Calculated properties

PET-OMat-S (machine-learned potential) predicts that a sheet of Mo$_4$Te$_5$Se$_3$ (remark: doubtful: the cell and its end members may not have kept one structure) has a mixing energy relative to isostructural MoSe$_2$ and MoTe$_2$ sheets of 11.54 meV/atom.
revPBE predicts that a (11-20) film of AgCd (about 8 Å thick, with Cu for the outermost Ag) (remark: doubtful) has a DOS near E$_F$ (about ±0.2 eV) of 0.509 states/eV per atom.
HSE06 hybrid DFT predicts that titania(10$\bar{1}$1) in P3$_2$21, #154 (3.9 Å film) has a calculated band-gap energy of 4.27 eV. In experiments on bulk TiO2 (phase not stated), the band gap is 3.2 eV.
DFT (PBE) gives V$_\text{Sc}$[0] (site 2 of 4) in Sc$_4$InAlN$_6$ (scandium indium aluminum nitride) in Cm, #8 (36-atom cell) a calculated largest energy gap near the Fermi level of 1.306 eV and a calculated energy separation between the highest filled and lowest empty states of 0.000 eV.
optB88-vdW gives cubic scandium dodecaboride(001) (7.4 Å film) a DOS near E$_F$ (about ±0.2 eV) of 0.242 states/eV per atom.
DFT (PBE) predicts that Cd substituting for Ti (site 2 of 2) in Ti4C3 in R-3m (1 in 16) has a DOS near E$_F$ (about ±0.4 eV) of 0.579 states/eV per atom.
DFT (PBE) predicts that Mn$_\text{Cr}$ in LaCrGe$_3$ (lanthanum chromium germanide) in P6$_3$/mmc, #194 (25% Mn) has an a-axis length of 6.208 angstrom, a lattice constant c of 5.722 angstrom, an average distance from the dopant site to its 6 nearest neighbors of 2.485 angstrom and a change in cell volume per atom of -0.737 %.
DFT (PBEsol) gives Sc$_2$Se$_2$Te in I$\bar{4}$m2, #119 a formation energy of -1.30 eV atom⁻¹.
r2SCAN meta-GGA gives HfSiC$_2$(11$\bar{2}$0) in R3m, #160 (4.9 Å film) a surface energy γ of 1.94 J m⁻².
DFT (PBEsol) predicts that GeSiO$_4$ in P2$_1$, #4 has a Ge–neighbour distance averaged over the 4 closest atoms of 1.749 angstrom.
DFT (PBEsol) predicts that PdTe2 in P-3m1 (under +0.8% of biaxial strain in the (0001) plane) has a DOS near E$_F$ (about ±0.4 eV) of 0.430 states/eV per atom.
DFT-LDA gives Pb2SeS in P4/mmm (remark: doubtful: it includes the strain energy of another functional's geometry) a mixing energy relative to PbS and PbSe in the Fm$\bar{3}$m structure of 13.22 meV/atom.
DFT (PBEsol) predicts that Au$_\text{Ni}$ (site 2 of 3) in Ni$_3$Al$_5$ intermetallic in P4/mmm, #123 (8.33% Au) has a DOS near E$_F$ (about ±0.4 eV) of 0.354 states/eV per atom.
DFT-LDA gives a sheet of HfS3 in P21/m (2 layers) an E$_{vac}$ − E$_{CBM}$ of 5.15 eV.
r2SCAN meta-GGA gives disodium selenate(010) in Fddd, #70 (7.8 Å film) an average nearest-neighbor distance ⟨d$_{NN}$⟩ of 1.834 angstrom, a film thickness t from the outermost nuclear positions of 6.985 angstrom and a separation of the closest pair of atoms of 1.638 angstrom.
DFT-LDA predicts that AgP$_2$BiSe$_6$ in R$\bar{3}$, #148 has a calculated lowest direct bandgap of 1.114 eV. Experiment gives it a smallest direct gap of 1.67 eV (20 K, micro-thermoreflectance).